formula; symmetry; method; cell volume per atom [Å3/atom]; measured
MgZn2-type KAu₂; -; r2SCAN; 22.8; volume = 22.34 Å³/atom (diffraction)
HfTiTa₃Nb₃; R-3m; r2SCAN; 18.3; -
WBeC₂; I-42d; r2SCAN; 11.3; -
Hg₂CdTe₂S; Cmc2₁; r2SCAN+rVV10; 31.2; -
LiGe; Cmcm; r2SCAN; 18.3; LiGe (I41/a): volume = 17.23 Å³/atom (293 K, diffraction)
LiZn₂GeO₃N; Pmn2₁; HSE06; 11.6; -
(NO₂)AlF₄; P2₁/c; r2SCAN+rVV10; 10.6; -
V2FeNiGe2; P-4m2; r2SCAN; 13.8; -
Zr₃TiNb₄O₁₂N₄; P1; HSE06; 10.7; -
Hf₃H₈; R-3m; r2SCAN; 7.6; -
AuGaTe₂; I-42d; r2SCAN; 30.1; -
Sn₄O₂IBrF₂; Pmna; r2SCAN; 21.3; -
K₂AuAl₃Te₆; C2/c; r2SCAN; 34.0; -
Ga3BN2; P21/c; HSE06; 15.2; -
HgBe₃Te₄; I-42m; r2SCAN+rVV10; 25.1; -
BaPbV2O7; P21/c; r2SCAN+rVV10; 15.5; -
NaCl-type FeN; -; r2SCAN; 9.4; FeN (F-43m): volume = 9.99 Å³/atom (diffraction)
K3V5O14; P-1; r2SCAN+rVV10; 14.7; K3V5O14 (P31m): volume = 14.72 Å³/atom (100 K, diffraction)
LiAl₂VN₄; Pmn2₁; r2SCAN; 10.7; -
CuAl2-type Mo₂B; -; r2SCAN; 12.2; volume = 12.15 Å³/atom (diffraction)
DyLuNi3P3O; P4/nmm; r2SCAN; 13.9; -
Gd₉Ti₆NbO₂₈; Pm; r2SCAN; 12.5; -
CrWO₄; C2/m; HSE06; 10.4; -
La4BiTe3; Pm-3m; r2SCAN; 34.9; -